Crystal & Symmetry & System & Theory & Remark & Result \\
\hline
CaHf15Ti16Al16 & P-3m1 & - & r²SCAN & the magnetic order is undecided & maximum magnetic moment on an individual atom 0.53 μ_B; J_s 0.00 T; absolute spin polarisation at the Fermi level 0.00 %; energy advantage of parallel spin alignment over the best alternative arrangement -4 meV per magnetic atom \\
BaMgP2O7 & P21/c & - & an estimate of Ce³⁺'s light (PBEsol ΔSCF and a learned potential's force constants) & - & Ce(III) luminescence Stokes shift (est.) 0.23 eV; estimated spectral width of each of the two luminescence bands of trivalent cerium at 300 K 192 meV \\
(11-22) Sc5Pb3 surface & P63/mcm & - & r²SCAN & - & surface energy σ 1.1 J/m² \\
AgSn2Se3 & Immm & - & r2SCAN+rVV10 & - & V/N 24 Å^3/atom \\
(110) chalcopyrite MgSnP2 surface & - & - & r2SCAN+rVV10 & - & surface energy σ 0.9 J/m² \\
(110) Sc6Rh2Sn surface & Immm & - & r²SCAN & - & vacuum work function 3.8 eV \\
double perovskite Sr2MnMoO6 & P21/c & - & r2SCAN+U & - & E_f -2.7 eV per atom \\
Sm3Pd7Ga4 & Immm & - & r²SCAN & - & V/N 18 Å^3/atom \\
molybdenum disulfide & P-6m2 & - & rev-vdW-DF2 & - & net spin moment 0.0 μB per atom \\
Ba4LaO5 & R-3m & - & r²SCAN & - & bulk elastic modulus 84 GPa \\
(211) Ba3Bi4O12 surface & Im-3m & - & r²SCAN & - & vacuum work function 4.6 eV \\
AgZn2GaSe4 & I-42m & - & HSE & - & theoretical direct gap E_g^dir 1.84 eV \\
Co16Ge7VO32 & P-43m & - & HSE & - & mass per unit volume 5.79 g/cm³; signed distance to the hull of all other phases (positive above) 3 meV atom⁻¹ \\
Sr2Y2Hf2O9 & P-3c1 & - & HSE & - & net spin moment 0.0 μB per atom \\
Sc5HfN4 & C2/m & - & r²SCAN & - & crystal elongation from the Wulff construction 1.02; flatness of the equilibrium crystal habit 1.11; Wulff area fraction of the main facet family 60 %; average surface energy of the equilibrium crystal shape 1.326 J/m²; formation energy E_f of 5 nm NPs -1.538 eV per atom; particle sphericity from the Wulff construction 0.82 \\
SiCCl3F3 & C2/m & - & HSE & - & net spin moment 0.0 μB per atom \\
rubidium cadmium bromide & Pnma & - & r2SCAN+rVV10 & - & bulk elastic modulus 22 GPa \\
Mg6CdIn & P-6m2 & - & r²SCAN & - & net spin moment 0.0 μB per atom \\
SrCu4Sn2 & I4/mcm & (100) surface & RPBE & - & RPBE-calculated hydrogen adsorption energy ΔE_H* -0.05 eV; RPBE-calculated oxygen adsorption energy ΔE_O* 0.06 eV; RPBE adsorption energy of H relative to that of O -0.10 eV \\
TaSi & Immm & - & r²SCAN & - & bulk elastic modulus 191 GPa \\
(110) MnCo3Al2 surface & P4/mmm & - & RPBE & - & RPBE-calculated nitrogen adsorption energy ΔE_N* -1.14 eV \\
Nb2W & Fmmm & (001) surface & r²SCAN & - & surface energy σ 2.3 J/m² \\
Ni3Pt4Sn & I4/mmm & - & r²SCAN & - & maximum magnetic moment on an individual atom 0.98 μ_B; J_s 0.34 T; absolute spin polarisation at the Fermi level 56 %; energy advantage of parallel spin alignment over the best alternative arrangement 7 meV per magnetic atom \\
MgHgSeS & R3m & Sb substituting for Se (Sb_Se) & the study of a defect (r2SCAN+rVV10, against HSE06's band edges) & - & defect formation energy (DFE) with E_F at the center of the band gap, under defect-favoring growth conditions 1.47 eV \\